First-principles data

Q: What does r²SCAN give for tetragonal CuAuAl2Te4 [I-42m, No. 121]?
A: The average volume per atom is 28.6 Å^3/atom.

Task: estimate the r²SCAN result for orthorhombic ScB2C2 [Pbcn, No. 60].
Answer: average volume per atom 9.9 Å^3/atom

Q: What does r2SCAN+rVV10 give for monoclinic SbS2 [C2/m, No. 12]?
A: The average volume per atom is 23.7 Å^3/atom.

Task: estimate the r²SCAN result for monoclinic TiPN3 [C2/c, No. 15].
Answer: average volume per atom 10.5 Å^3/atom

Task: estimate the HSE06+D3 result for orthorhombic NaSrAs [Pnma, No. 62].
Answer: average volume per atom 25.3 Å^3/atom
In experiments on NaSrAs (P-62m), the volume is 27.04 Å³/atom (diffraction).

Q: What does PBE give for trigonal Y3H4Cl2 [P-3m1, No. 164]?
A: The average volume per atom is 17.6 Å^3/atom.

Q: What does optB86b-vdW give for triclinic HgC2N3 [P-1, No. 2]?
A: The average volume per atom is 15.7 Å^3/atom.

Q: What does vdW-DF-cx give for BiBrF2 [Pmmn]?
A: The average volume per atom is 21.3 Å^3/atom.